Computed values

| Formula | Space group | Case | Method | Remark | Result | observed |
|---|---|---|---|---|---|---|
| Dy$_{4}$Mn$_{2}$Ga$_{5}$ | P2/m, No. 10 | - | DFT (PBE) | - | volume 21.0 Å³ per atom | - |
| GeSi$_{7}$ | P$\bar{4}$m2, No. 115 | - | GFN1-xTB (tight binding) | - | computed bandgap 0.35 eV | - |
| titanium dioxide | Pnma, No. 62 | - | Buckingham (force field) | - | volume 17.1 Å³ per atom | TiO2 (P42/mnm): volume = 10.41 Å³/atom (diffraction) |
| GaBNP | P3m1, No. 156 | - | DFT (PBE) | - | formation energy from the elements -0.43 eV/atom | - |
| 2H-barium manganite | P6$_{3}$/mmc, No. 194 | - | LDA+U | not the ground state | net magnetization 0.60 μB per atom | - |
| Nb$_{2}$WRuO$_{8}$ | Cmm2, No. 35 | - | PET-OMat-S (machine-learned potential) | - | bulk modulus B$_{0}$ 210 GPa | - |
| hafnium silicate | P$\bar{6}$m2, No. 187 | - | r2SCAN meta-GGA | doubtful | directional harmonic mean hole mass ⟨1/m$_{h}$*⟩⁻¹ 2.096 m0 | - |
| phosphorus | - | two-dimensional structure, biaxial in-plane strain ε = -0.8% | DFT (PBE) | - | average distance from each atom to its closest neighbor 2.213 Å; z$_{max}$ − z$_{min}$ of the atomic positions 2.110 Å; minimum first-shell coordination distance d$_{min}$ of P 2.213 Å; distance from phosphorus to the furthest atom in its first coordination sphere 2.258 Å | - |
| zinc-blende SiGe | F$\bar{4}$3m, No. 216 | - | DFT (PBEsol) | - | formation energy from the elements 0.03 eV/atom | - |
| Hf4CN3 | Cmmm | +1.5% uniaxial strain along [010], other dimensions held | DFT (PBEsol) | - | computed bandgap 0.00 eV | - |
| MgZn$_{2}$O$_{3}$ | R3, No. 146 | +0.8% (0001) biaxial strain | DFT (PBEsol) | - | a-axis length 5.678 Å; unit cell dimension c 15.40 Å; crystallographic density D$_{x}$ 4.707 g/cc; average distance from each atom to its closest neighbor 1.977 Å; minimum first-shell coordination distance d$_{min}$ of Mg 1.971 Å; distance from magnesium to the furthest atom in its first coordination sphere 1.990 Å | - |
| GeSi$_{2}$ | I$\bar{4}$m2, No. 119 | -1% (001) biaxial strain | DFT (PBEsol) | - | volume 20.7 Å³ per atom | - |
| tetragonal platinum(II) sulfide | - | +0.75% (001) biaxial strain | PET-MAD-S 1.6 (machine-learned potential) | - | volume 18.8 Å³ per atom | unstrained PtS (P42/mmc): volume = 18.36 Å³/atom (diffraction) |
| Re$_{2}$Se$_{3}$S | - | two-dimensional structure, at the lattice parameters of Ta$_{2}$Se$_{3}$S | DFT (PBE) | - | density of states within about 0.2 eV of the Fermi energy 0.712 states/eV per atom; spin polarization around the Fermi energy 14.17 %; largest local magnetic moment (spin contribution) 0.237 Bohr magnetons | - |
| CsRbClI | P4mm, No. 99 | -1.2% (001) biaxial strain | DFT (PBEsol) | doubtful | directional harmonic mean hole mass ⟨1/m$_{h}$*⟩⁻¹ 1.171 m0 | - |
| HfTiN$_{2}$ | Pmmn, No. 59 | at a pressure of 3 GPa | DFT (PBE) | - | total DOS at the Fermi energy 0.296 states/eV per atom | - |
| corundum-type indium oxide | - | - | DFT (PBE) | - | volume 13.2 Å³ per atom | volume = 12.61 Å³/atom (diffraction) |
| V4AlTe8 | F-43m | - | DFT (PBE) | - | volume 26.5 Å³ per atom | - |
| PbZn$_{2}$SeTe$_{2}$ | Cm, No. 8 | - | r2SCAN meta-GGA | - | volume 30.8 Å³ per atom | - |
| Al$_{3}$PAs$_{2}$ | P3m1, No. 156 | +2.4% (0001) biaxial strain | GW (G0W0@PBE) | - | computed min. direct gap 2.344 eV | - |
| Sm$_{2}$Co$_{3}$Al$_{9}$ | Cmcm, No. 63 | - | DFT (PBE) | - | formation energy from the elements -0.54 eV/atom | - |
| cubic MoC | Fm-3m | - | r2SCAN meta-GGA | without LO-TO splitting | highest phonon wavenumber at q = 0 (without LO–TO splitting) 352 cm^-1 | - |
| RuCoNi$_{2}$Al$_{5}$ | Pmm2, No. 25 | at a pressure of 16 GPa | DFT (PBEsol) | doubtful | largest local magnetic moment (spin contribution) 0.513 Bohr magnetons | - |
| GaAlN$_{2}$ | R$\bar{3}$m, No. 166 | at a pressure of 12 GPa | DFT (PBEsol) | - | volume strain ε$_{V}$ -4.313 % | - |